Crystal & Space group & System & Functional & Remark & Result & lab value \\
\hline
In3GaP4 & P-43m & - & DFT-PBE & - & shear modulus (Hill average) 34.84 GPa; Young's modulus (Hill average) 88.27 GPa; elastic constant C11 94.21 GPa; elastic constant C12 47.45 GPa; elastic constant C44 45.53 GPa & - \\
LaAg & Pm-3m & - & DFT-PBE & - & volume 28.1 Å³ per atom & volume = 26.58 Å³/atom (diffraction) \\
cassiterite (tin dioxide) & - & - & HSE06@PBE & - & calculated band gap 2.47 eV & band gap = 3.6 eV (rutile, direct, low temperature) \\
ScAlO3 & R3c & +1.2% uniaxial strain along [11-20] & DFT-PBE & - & lattice constant a 5.109 Å; lattice constant c 13.29 Å; density 3.945 g/cm³; mean distance to the nearest neighbour 1.930 Å; shortest distance from Al to its first shell of neighbours 1.888 Å; longest distance from Al to its first shell of neighbours 2.008 Å & unstrained ScAlO3 (perovskite, Pnma): density = 4.28 g/cm³ \\
CsLuTi2O6 & Amm2 & at 4.5 GPa & DFT-r2SCAN & - & mean electron effective mass 1.56 electron masses & - \\
Ta2WCrN2 & P4mm & - & DFT-PBEsol & - & density of states within about 0.2 eV of the Fermi level 0.272 states/eV per atom & - \\
Sc2Ge2Te5 & P-3m1 & - & PBE+D2 & - & formation energy -0.66 eV per atom & - \\
K2ZrMoO6 & P4/mmm & at 6 GPa & DFT-PBE & - & volume 13.1 Å³ per atom & - \\
Ru5Co4Ni & P4/mmm & - & r2SCAN+rVV10 & doubtful: it includes the strain energy of another functional's geometry & formation energy 0.28 eV per atom & - \\
CoCu & P-6m2 & - & MACE-MPA-0 (machine-learned potential) & - & volume 11.5 Å³ per atom & - \\
ZrWO5 & I4mm & - & HSE06@PBE & - & calculated band gap 3.16 eV & - \\
FeAl2B6 & R-3m & - & DFT (LDA) & - & density of states within about 0.2 eV of the Fermi level 0.182 states/eV per atom; spin polarisation near the Fermi level 58.08 %; largest spin moment on one atom 1.713 μB & - \\
Ga4AlAsPSb3 & Cm & - & DFT-r2SCAN & - & calculated band gap 0.81 eV & - \\
VSnTe4 & P2/m & strained +0.75% in shear between [100] and [010] & rVV10 & - & mean distance to the nearest neighbour 2.789 Å; shortest distance from V to its first shell of neighbours 2.724 Å; longest distance from V to its first shell of neighbours 2.763 Å & - \\
ZrNF & F-43m & - & PBE+U & - & volume 11.8 Å³ per atom & - \\
Mg2Cd2Se3Te & P3m1 & +3.6% biaxial strain in the (0001) plane, other dimensions held & DFT-PBE & - & energy relative to the unstrained cell 21.33 meV/atom; mean in-plane stress, positive in tension 2.922 GPa & - \\
BAs (boron arsenide) & P63/mmc & - & DFT (LDA) & without LO-TO splitting & highest zone-center phonon frequency 847 cm⁻¹ & BAs (zinc blende, F-43m): highest zone-centre phonon = 697.7 cm⁻¹ (single crystal, Raman spectroscopy) \\
ordered AlTe0.5Se0.5 & R3m & - & optB88-vdW & - & formation energy -0.64 eV per atom & - \\
Cu2ScGaO4 & P-3m1 & - & DFT-PBE & - & elastic constant C33 395.6 GPa; elastic constant C44 24.08 GPa & - \\
15R-zinc sulfide & R3m & - & DFT-r2SCAN & - & volume 19.5 Å³ per atom & volume = 19.85 Å³/atom (15-layer polytype, diffraction) \\
FeTe & - & sheet & DFT-PBE & - & lowest optical phonon at the zone centre (negative if imaginary) 85.49 cm⁻¹ & - \\
MgCd3Zn2S6 & P3m1 & - & DFT-PBEsol & - & volume 22.5 Å³ per atom & - \\
GeSiP2O & Cc & - & DFT-PBEsol & - & mean electron effective mass 0.40 electron masses & - \\
Mn2PI & R-3m & - & DFT-PBE & - & mean electron effective mass 0.62 electron masses & - \\
RbMn2AsSe & I-4m2 & - & DFT-PBEsol & not the ground state & net magnetic moment 1.67 μB per atom & - \\
YGaN2 & I41/amd & - & DFT-PBE & - & lowest optical phonon at the zone centre (negative if imaginary) -238.9 cm⁻¹ & - \\
CuAsF4 & R-3m & lattice parameters set to CuSbF4 values & DFT-PBE & - & calculated smallest direct gap 0.773 eV & - \\
AgCu2Au & P3m1 & biaxial ε_∥ = -2.4%, (10-10) plane & DFT-PBEsol & doubtful & strain normal to the (10-10) plane 3.090 % & - \\
SnReS4 & P3m1 & at 1 GPa & rev-vdW-DF2 & - & net magnetic moment 0.14 μB per atom & - \\
InAlSb2 & Amm2 & - & r2SCAN+D4 & - & density of states within about 0.2 eV of the Fermi level 0.421 states/eV per atom & - \\
Mg2HfZrO6 & P4/mmm & - & DFT-PBE & doubtful & hole mass (harmonic mean over directions) 1.645 m_e & - \\
ordered W0.5Mo0.5S2 & - & atomically thin sheet, +1% in-plane biaxial strain & HSE06@PBE & - & calculated smallest direct gap 2.143 eV & - \\